GW (G0W0@PBE) run on c-boron monophosphide, uniaxial [111] strain of -0.5% finished: calculated E_g^dir = 4.270 eV; vs measured: BP (F-43m): smallest direct gap 4.25 eV (film, photo- and electroreflectance)
DFT-LDA run on MgSe6Zn5 [P3m1, No. 156] finished: ρ = 5.116 g/cc, mean nearest-neighbour (NN) spacing = 2.427 Å, cell length a = 3.968 Å, c = 19.64 Å, ⟨d⟩ from the Se site to its 4 NNs = 2.439 Å
DFT (r2SCAN) run on cubic Laves phase Zn2Zr finished: cell length a = 7.345 Å, ρ = 7.442 g/cc, mean nearest-neighbour (NN) spacing = 2.746 Å, smallest first-neighbour distance of zinc = 2.597 Å, maximum first-shell Zn–neighbour separation r_max = 2.597 Å; vs measured: a = 7.41 Å (cubic), density 7.16 g/cm³ (cubic)
DFT (PBEsol) run on scandium sesquitelluride (Sc2Te3), 2D slab finished: m_h* (harmonic average over directions) = 0.151 m₀
DFT (r2SCAN) run on MgO2Zn [R-3m, No. 166], (0001) in-plane biaxial strain of -1.5% finished: mean clamped-ion dielectric constant = 3.683
DFT (r2SCAN) run on Sn2Si7C [P1], +1.2% biaxial strain in the (001) plane finished: volume = 21 Å^3/atom
DFT (PBEsol) run on STe2V2 [P-6m2, No. 187], spins antiparallel between neighbouring (11-20) planes finished: volume = 21 Å^3/atom
DFT-LDA run on anti-CdI2-type ditantalum carbide, -1.5% biaxial strain in (0001), no Poisson relaxation (remark: without LO-TO splitting) finished: ω_max(Γ) = 707 cm⁻¹
DFT (PBE) run on Ge5Si11 [Pm, No. 6] finished: volume = 21 Å^3/atom
DFT (PBEsol) run on Hf3VO8 [Cmmm], on the lattice of Hf3ZrO8 finished: largest local magnetic moment (spin contribution) = 1.082 μ_B
HSEsol run on VN [I4/mmm] finished: magnetic moment = 0.0 μ_B/atom
DFT (PBEsol) run on InN2Sc [R-3m, No. 166] finished: lowest zone-centre optic mode frequency (negative when imaginary) = 133.3 cm⁻¹
GW (G0W0@PBE) run on monoclinic disilver carbonate, uniaxial [010] strain of -1.6% finished: calculated E_g^dir = 2.535 eV
rev-vdW-DF2 run on O2SnZn [P4mm, No. 99] finished: CBM effective mass = 0.34 m₀
AM05 run on AuCd2CuPb2 [F222, No. 22] (remark: doubtful) finished: density of states N(E) averaged over approximately E_F ± 0.2 eV = 0.343 states/eV per atom
DFT (PBE) run on LiNaNbO6Sb [R3, No. 146] finished: calculated bandgap energy = 2.6 eV
DFT (PBE) run on NbSiC2 [R3m] finished: lowest zone-centre optic mode frequency (negative when imaginary) = 141.7 cm⁻¹
DFT-LDA run on RuSiZr [P-62m, No. 189] finished: density of states N(E) averaged over approximately E_F ± 0.2 eV = 0.462 states/eV per atom
PET-MAD-S 1.6 (machine-learned potential) run on YSc4GaN6 [Cmmm], -0.8% biaxial strain in the (010) plane finished: strain energy E_s = 1.898 meV/atom, average in-plane stress (tensile positive) = -3.288 GPa
DFT-LDA run on Hf2N2O [P2/c, No. 13] (remark: doubtful: it includes the strain energy of another functional's geometry) finished: ΔE_f = -2.5 eV per atom
DFT (r2SCAN) run on rocksalt gallium mononitride finished: ΔE_f = -0.2 eV per atom; vs measured: GaN (P63mc): formation enthalpy -100 kJ/mol, or -0.54 eV/atom
PET-OMat-S (machine-learned potential) run on Pb4S3Se [Cmmm, No. 65], (001) in-plane biaxial strain of -3% (remark: without LO-TO splitting) finished: ω_max(Γ) = 226 cm⁻¹
CHGNet 0.3.0 (machine-learned potential) run on neodymium monosulfide (NdS) [Fm-3m, No. 225], uniaxial [001] strain of -2.4% (remark: without LO-TO splitting) finished: ω_max(Γ) = 198 cm⁻¹
DFT (PBE) run on Bi3GeS7Sb [P3m1, No. 156], (0001) in-plane biaxial strain of -3% finished: calculated bandgap energy = 0.7 eV
DFT (PBEsol) run on high-temperature tetragonal niobyl phosphate, relaxed from P4/nmm finished: ΔE_f = -2.6 eV per atom
DFT-LDA run on TaTi3Si4 [Pmmm], +2.4% biaxial strain in the (100) plane finished: cell length a = 3.449 Å, lattice constant b = 4.379 Å, c = 7.708 Å, ρ = 6.231 g/cc, mean nearest-neighbour (NN) spacing = 2.578 Å, smallest first-neighbour distance of tantalum = 2.614 Å
PBEsol+D3 run on K2CaC2O6 [R-3m], +3% biaxial strain in the (0001) plane (remark: doubtful) finished: m_h* (harmonic average over directions) = 2.463 m₀
MACE-MPA-0 (machine-learned potential) run on Cd4SeTe3 [P3m1, No. 156], (0001) in-plane biaxial strain of -2% finished: volume = 34 Å^3/atom
DFT (PBE) run on Ge4SSe3 [Pm, No. 6], uniaxial [010] strain of +1% finished: calculated E_g^dir = 0.945 eV
DFT (PBEsol) run on LaGaAs [I-4m2], -2% biaxial strain in the (100) plane finished: volume = 23 Å^3/atom
HSEsol run on Na4O9P2Ti [Cmme, No. 67], uniaxial [001] strain of -1% finished: calculated bandgap energy = 4.5 eV
DFT (r2SCAN) run on Al2AsP [P3m1, No. 156] finished: volume = 22 Å^3/atom